Calculated properties

With r2SCAN meta-GGA, we obtain for AsPO4 (Cm) a mean atomic volume of 13 Å3/atom. Experimentally, AsPO4 (Pnma) has a volume of 12.71 Å³/atom (diffraction).
With r2SCAN+rVV10, we obtain for K2AuBi (Cmcm) a mean atomic volume of 34 Å3/atom.
With r2SCAN+rVV10, we obtain for Hg3ZrTe2Br6 (C2/c) a mean atomic volume of 32 Å3/atom.
Calculations on K2AuAs (Cmcm) with HSE06 hybrid DFT yield a mean atomic volume of 30 Å3/atom.